Simulation summary

HfTi6N7 (space group I4/mmm) | GFN1-xTB (tight binding) | wavenumber of the lowest-lying optical phonon at the Brillouin zone centre (negative if imaginary) 73.01 cm-1
ordered Cd0.5Zn0.5MnTe2 (space group R3m) | SevenNet-l3i5 (machine-learned potential) | incompressibility 38 GPa
Pb2HfSnO6 (space group I4mm), at 6 GPa | HSE06@PBE | calculated band gap Eg 3.50 eV
hcp Fe (space group P6_3/mmc), at 6 GPa | DFT (LDA) | volume 9.4 Å^3/atom [experiment: Fe (Im-3m) at ambient pressure: volume 11.64 Å³/atom (10 K, diffraction)]
TiNb2CN2 (space group P3m1) | PET-OMAD-S (machine-learned potential) | G_Hill 140.0 GPa | VRH Young's modulus 359.9 GPa | C11 461.7 GPa | C12 156.4 GPa | C13 216.5 GPa | C33 417.5 GPa
LaPdSn (space group P-62m) | PET-OMat-S (machine-learned potential) | volume 24.3 Å^3/atom
Pb2ZrSnO6 (space group P4/mmm) | TPSS | electron band mass 0.28 m0
Sr2ZrSnO6 (space group P4/mmm) | DFT-PBEsol | calculated density 5.798 g/cm^3 | mean distance to the closest neighbouring atom 2.207 Å | a 4.111 Å | unit-cell parameter c 8.154 Å | average Zr-site bond length (6 nearest neighbors) 2.057 Å
MgZn2O3 (space group Cm), -1% uniaxial strain along [010] | rigid-ion Morse (force field) | volume 11.7 Å^3/atom
CsCl-type RuSi | DFT (LDA) (remark: doubtful) | DOS within ~0.2 eV of EF 0.139 states/eV per atom
WCo2Ni2Si7 (space group R3m), -0.5% biaxial strain in the (0001) plane | DFT-PBEsol | a 3.755 Å | unit-cell parameter c 38.40 Å | calculated density 6.543 g/cm^3 | mean distance to the closest neighbouring atom 2.308 Å | d_min(W–first shell) 2.327 Å | distance from tungsten to the furthest atom in its first coordination sphere 2.739 Å
Zn2Cd3Sn3O8 (space group P4mm), at 1 GPa | PBE+D3(BJ) | a 4.003 Å | unit-cell parameter c 15.42 Å | calculated density 6.400 g/cm^3 | mean distance to the closest neighbouring atom 2.163 Å | d_min(Sn–first shell) 2.236 Å | distance from tin to the furthest atom in its first coordination sphere 2.297 Å